| Crystal | Space group | System | Functional | Calculated band gap [eV] | observed |
|---|---|---|---|---|---|
| antifluorite Li2Se | - | 6 GPa | HSEsol | 3.60 | - |
| vacancy-ordered double perovskite PtCs2Cl6 | - | - | r²SCAN | 2.27 | optical gap 2.16 eV (powder) |
| rocksalt MgS | Fm-3m | (001)-plane biaxial strain: +1% | HSE06@PBE | 3.79 | - |
| CuAl | Pmmn | - | PBE+rVV10L | 0.00 | CuAl (body-centered orthorhombic): band gap 0 eV (metallic, no gap) |
| Al2InPAs2 | P3m1 | -2.25% [1-100] uniaxial strain, lateral dimensions fixed | HSE06@PBE | 1.33 | - |
| AlB2-type TiB2 | P6/mmm | at 3 GPa | GGA-PBE | 0.00 | TiB2 (P6/mmm) at ambient pressure: band gap 0 eV (a metal, no gap) |
| GaTaN2 | P3m1 | - | HSE06+D3(BJ)-ATM | 0.00 | - |
| antifluorite Na2Se | - | 1 GPa | TASK | 4.70 | - |